Computed values

We ran r2SCAN meta-GGA on Re₃AsS₃ [R3̄] and found that its calculated electronic band gap is 1.05 eV.
When RaFeO₃ [C2/c] is calculated with r²SCAN+U, the average volume per atom is 15.0 Å³/atom.
We ran r2SCAN meta-GGA on Ba₃Mg₆Pt₂Cu₄ [I4/mmm] and found that its average volume per atom is 23.2 Å³/atom.
When BaPtGe [P213] is calculated with r2SCAN meta-GGA, the formation energy from the elements is -1.02 eV/atom.
We ran HSE06 hybrid DFT on Cu₃(NH₃)₄Br₄ [I4/m] and found that its average volume per atom is 13.8 Å³/atom.
We ran PBE force theorem, Monte Carlo on Ti₂Mn₄Au₃ [P4/nmm] (transition: Néel) and found that its Néel temperature from the magnetic force theorem is 1131 K.
When Rb₂AgIBr₂ [Pnma] is calculated with HSEsol, the total magnetic moment per atom is 0.00 μ_B/atom.
We ran r2SCAN meta-GGA on Cu₂GeO₄ [P4/nmm] and found that its average volume per atom is 12.3 Å³/atom.
When Li₂MoFeAs₂ [P4̄m2] is calculated with r2SCAN meta-GGA (remark: the magnetic order is undecided), the total magnetic moment per atom is 0.00 μ_B/atom.
When Ca₄Fe₃TaO₁₂ [P1̄] is calculated with r²SCAN+U, the calculated electronic band gap is 0.26 eV.
When AsTeO₄F [P4/n] is calculated with r²SCAN+rVV10, the formation energy from the elements is -1.43 eV/atom.
We ran r²SCAN+U on LiMnO2 [I-42d] and found that its formation energy from the elements is -1.95 eV/atom. Experiment gives LiMnO2 (Pmmn) a formation enthalpy of -839.4 kJ/mol (powder, 300 K).
We ran r2SCAN meta-GGA on Y₅Cd₄ [I4/mmm] and found that its formation energy from the elements is -0.35 eV/atom.
When CuGa₃P₂Se₂ [P4̄m2] is calculated with HSE06 hybrid DFT, the calculated minimum direct band gap is 1.57 eV.
We ran r2SCAN meta-GGA on ThFe₄P₁₂ [Im3̄] and found that its G-modulus is 150.6 GPa and its Young's modulus E is 349 GPa.
We ran r2SCAN meta-GGA on Na₃GdBr₆ [R3̄] (remark: the magnetic order is undecided) and found that its maximum atomic magnetic moment μ_max is 6.97 μ_B, its saturation magnetisation μ_0M_s is 0.26 T and its energy of the lowest non-ferromagnetic order relative to the ferromagnetic state is 0.0 meV per magnetic atom.
We ran r2SCAN meta-GGA on Na₂FeHfS₄ [I4̄] and found that its total magnetic moment per atom is 0.00 μ_B/atom.
We ran r²SCAN+U on FeO₃ [Pm3̄m] and found that its total magnetic moment per atom is 1.35 μ_B/atom.
When CeHfO₄ [P4̄m2] is calculated with r2SCAN meta-GGA, the density is 8.71 g/cc, the signed distance to the hull of all other phases (positive above) is 92 meV atom⁻¹ and the atomisation energy per atom is 7.28 eV/atom.
We ran r²SCAN+rVV10 on Mn₂VBr₆ [P2/m] and found that its energy of the lowest non-ferromagnetic order relative to the ferromagnetic state is -14 meV per magnetic atom.
When HfNi4Si2 [P42/mnm] (no spin) is calculated with r2SCAN meta-GGA, the bulk modulus K is 205 GPa.
When SrCa₂SnO [P4/mmm] is calculated with r2SCAN meta-GGA, the bulk modulus K is 56 GPa.
We ran r2SCAN meta-GGA on NASICON-type V₂(SO₄)₃ and found that its total magnetic moment per atom is 0.24 μ_B/atom.
When Bi₂ZnTe₄ [R3m] is calculated with r²SCAN+rVV10, the calculated band gap of the free-standing monolayer is 0.63 eV.
When Cs₄V₃F₁₀ [C2/m] is calculated with the learned potential PET-OMATPES, at its own relaxed structure and not DFT's, the relaxed volume (MLIP only) is 18.92 Å³/atom, the formation energy ΔEf predicted by a machine-learned interatomic potential (MLIP) for its own relaxed structure is -3.039 eV/atom and the E_hull (ML potential only, no DFT relaxation) is 9 meV atom⁻¹.
We ran r2SCAN meta-GGA on AgAuCd₂ [Fm3̄m] and found that its density is 11.75 g/cc, its signed distance to the hull of all other phases (positive above) is 3 meV atom⁻¹, its atomisation energy per atom is 2.27 eV/atom and its total DOS at the Fermi energy is 0.24 per eV per atom.
When ordered Mg₀.₅Cd₀.₅Be₂As₂ [R3m] is calculated with HSE06 hybrid DFT, the formation energy from the elements is -0.25 eV/atom.
We ran DFT (PBE) on YAu₂ [Fd3̄m] and found that its density is 12.52 g/cc, its signed distance to the hull of all other phases (positive above) is 323 meV atom⁻¹, its atomisation energy per atom is 3.98 eV/atom and its total DOS at the Fermi energy is 0.91 per eV per atom.
When Cs₂OsO₄Cl₂ [P4̄m2] is calculated with HSE06 hybrid DFT, the calculated electronic band gap is 2.40 eV.
When B3 BeSe is calculated with r²SCAN+rVV10 (remark: without LO-TO splitting), the top zone-centre optical mode is 502 1/cm. Experimentally, BeSe (F-43m) has a highest zone-centre phonon of 501 cm⁻¹ (film, Raman scattering).
We ran r²SCAN+rVV10 on K₂Tl₈Se₅ [P1] and found that its bulk modulus K is 21 GPa.
We ran DFT (PBE) on SiO₂ [P2₁/c] and found that its formation energy from the elements is -2.54 eV/atom. Measurements on SiO2 (alpha quartz, P3121) find a formation enthalpy of -910.94 kJ/mol, or -3.1471 eV/atom.